Calculated properties

compound	space group	system	method	calculated lowest direct bandgap [eV]	lab value
GaAlBiSb	Cc	-	HISS	0.915	-
K2ThCu2S4	C2/m	-	HSE	2.092	optical gap = 2.17 eV (at an unstated temperature, by optical spectroscopy)
ZnHg2MgCd2S6	Cm, no. 8	(001) in-plane biaxial strain of -1%	r²SCAN	1.245	-
ordered PbSe0.25Te0.75	Cmmm, no. 65	-	HSE	0.856	-